Calculated properties

Within r2SCAN, Sr$_2$CdO$_3$ in No. 139 is found to have a computed band gap E$_g$ of 2.0 eV.

Within PBEsol, Ca$_2$V$_2$O$_7$ (calcium pyrovanadate) in No. 2 (+1.5% [010] uniaxial strain) is found to have a computed band gap E$_g$ of 2.9 eV. In experiments on unstrained Ca2V2O7 (P-1), the band gap is 2.67 eV (powder, UV-visible absorption edge).